Computed values

Mo3ReS8 (space group Pmm2), neutral Mo self-interstitial, 24 atoms per supercell / PBE+D3(BJ) (remark: doubtful: the cells may differ in a second way, such as a distortion that only some of them made, so their differences needn't come from the stated change) / density of states within about 0.4 eV of the Fermi level: 0.318 states/eV per atom
Li2NbBiO6(11-20) surface (space group R-3), 7.8 Å thick layer / HSE06@PBE / electron affinity: 5.8 eV
Nb3Au2(001) surface (space group I4/mmm), 7.6 Å thick layer / PET-MAD-S 1.6 (machine-learned potential) / surface energy: 1.5 J/m2
ordered In0.4Al0.6As (space group Cm), neutral vacancy on the In sublattice, 30 atoms per supercell / HSE03 / calculated widest gap near the Fermi level: 1.006 eV / calculated gap between filled and empty levels: 0.000 eV
cesium magnesium chloride(10-10) surface (space group P63/mmc), 18.7 Å thick layer / PBE0@PBE / electron affinity: 0.4 eV
Ge3Sb2Se6 (space group Cm), Si incorporated on the Sb sublattice (site 1 of 2), substituted fraction x = 1/6 / r2SCAN+rVV10 / substitution energy: 0.1 eV
MgZn4Se3Te2 (space group Cm), neutral Zn-on-Te antisite (next to 4 Zn), 30-atom cell / HSE06@PBE / calculated widest gap near the Fermi level: 1.136 eV / calculated gap between filled and empty levels: 1.136 eV
ordered In0.4Al0.6Sb(11-20) surface (space group R3m), 6.8 Å thick layer / GGA-PBE / surface energy: 0.5 J/m2
ordered Mg0.5Zn0.5Se(11-20) surface (space group P3m1), 8.3 Å thick layer / GGA-PBE / surface energy: 0.3 J/m2
boron antimonide, Ge incorporated on the B sublattice in a sheet, substituted fraction x = 1/16 / GGA-PBEsol / calculated widest gap near the Fermi level: 0.458 eV / calculated gap between filled and empty levels: 0.061 eV
ZnGeBr6 (space group R3) / PBEsol+D3 / volume: 27 Å³/atom
GaAl2AsSb2(010) surface (space group Imm2), 19.1 Å thick layer / r²SCAN / ionization energy: 5.0 eV
In3P2As (space group C2221) / GGA-PBE / volume: 27 Å³/atom
SbScSe2Te (space group R3m), isolated sheet, 3 layers thick / r2SCAN+rVV10 (remark: doubtful) / work function: 3.8 eV
ordered Sc0.5Al0.5N (space group Cm) / GGA-PBE / density: 3.364 g/cm³ / mean distance to the nearest neighbour: 1.950 Å / lattice constant a: 5.864 Å / lattice constant b: 10.11 Å / lattice constant c: 4.992 Å / β of the conventional cell: 90.04 °
MgZnO2 (space group P4/mmm), (110) surface, 6.4 Å film / PBEsol+U / calculated smallest direct gap: 2.491 eV; vs observed: MgZnO2 (alloy, P63mc): band gap = 4.5 eV (film)
HfTiN2 (space group P-3m1), (10-10) surface, 10.5 Å film / LDA / work function: 4.3 eV
TaZrN (space group P31m) / MACE-MPA-0 (machine-learned potential) / energy of formation: -1.1 eV/atom
niobium diselenide (space group P63/mmc), isolated sheet, 4 layers thick / GGA-PBE / work function: 5.6 eV; vs observed: NbSe2 (P63/mmc): work function = 5.9 eV
MoNiP (space group P-62m), neutral vacancy on the Mo sublattice, 27-site supercell, all Δμ = 0 relative to the elemental phases / PET-OMAD-S (machine-learned potential) / defect formation energy: 0.7 eV
Hg4Zn2Se3Te3 (space group Pm) / GGA-PBE (remark: doubtful: it includes the strain energy of another functional's geometry) / energy of formation: -0.3 eV/atom
zinc sulphide(001) surface (space group P42/mnm), 7.6 Å thick layer / HSE06@PBE / calculated band gap: 3.8 eV; vs observed: bulk ZnS (β, F-43m): band gap = 3.66 eV
ZrTi2N3 (space group Immm), (010) surface, 8.8 Å film / rev-vdW-DF2 / work function: 3.0 eV
HfV2TiO8 (space group Pm) / GGA-PBEsol / energy of formation: -2.8 eV/atom
InScO3 (space group C2/m), (001) surface, 13.1 Å film / GGA-PBE / surface energy: 0.8 J/m2
α-cristobalite silica(001) surface (space group P41212), 5.2 Å thick layer / HSE / calculated smallest direct gap: 5.087 eV; vs observed: bulk SiO2 (P42/mnm): optical gap = 8.75 eV (single crystal, 290 K, optical absorption threshold)
ordered GaP0.5As0.5 (space group Cm), neutral vacancy on the P sublattice, in-plane biaxial strain of -0.75%, (11-20) orientation (pseudocubic {110}), 36-atom simulation cell / PBEsol+D3 (remark: doubtful) / net spin moment of the cell: 0.441 μB / largest spin moment on one atom: 0.074 μB
Ta3CN2 (space group Cm) / r²SCAN / density of states within about 0.2 eV of the Fermi level: 0.455 states/eV per atom
ordered Zr0.5Ti0.5O2 (space group I41/a), neutral O self-interstitial, 24 atoms per supercell / GGA-PBEsol / largest shift of a host atom: 0.486 Å
ZrPtGe2(100) surface (space group Pmn21), 6.1 Å thick layer / GGA-PBEsol / mean distance to the nearest neighbour: 2.629 Å / distance between the film's outermost nuclei: 4.491 Å / shortest distance between two atoms: 2.529 Å
corundum-type gallium(III) oxide, N incorporated on the O sublattice, 16.7% N substitution / HSE06@PBE / calculated gap between filled and empty levels: 1.846 eV / net spin moment of the cell: 1 μB / largest spin moment on one atom: 0.279 μB
Bi2O2Se (space group I4/mmm) / GGA-PBE / calculated smallest direct gap: 1.319 eV